Calculated properties

1. MgYSiGe2 in P3m1: HSE atomic volume 21 Å3/atom
2. α-copper indium diselenide: LDA atomic volume 24 Å3/atom [measured: volume = 24.24 Å³/atom (diffraction)]
3. W4Si3Ge5 in Imm2: r²SCAN atomic volume 14 Å3/atom
4. YScSn in P4/nmm: GGA-PBEsol atomic volume 26 Å3/atom
5. TaPt6Si4 in P-6m2: mBEEF atomic volume 15 Å3/atom
6. Cd5HgSe4Te2 in P3m1: r2SCAN+rVV10 atomic volume 30 Å3/atom
7. Ti5WAu2 in P-4m2: LDA atomic volume 15 Å3/atom
8. HfNiP in P-6m2: MS-B86bl atomic volume 14 Å3/atom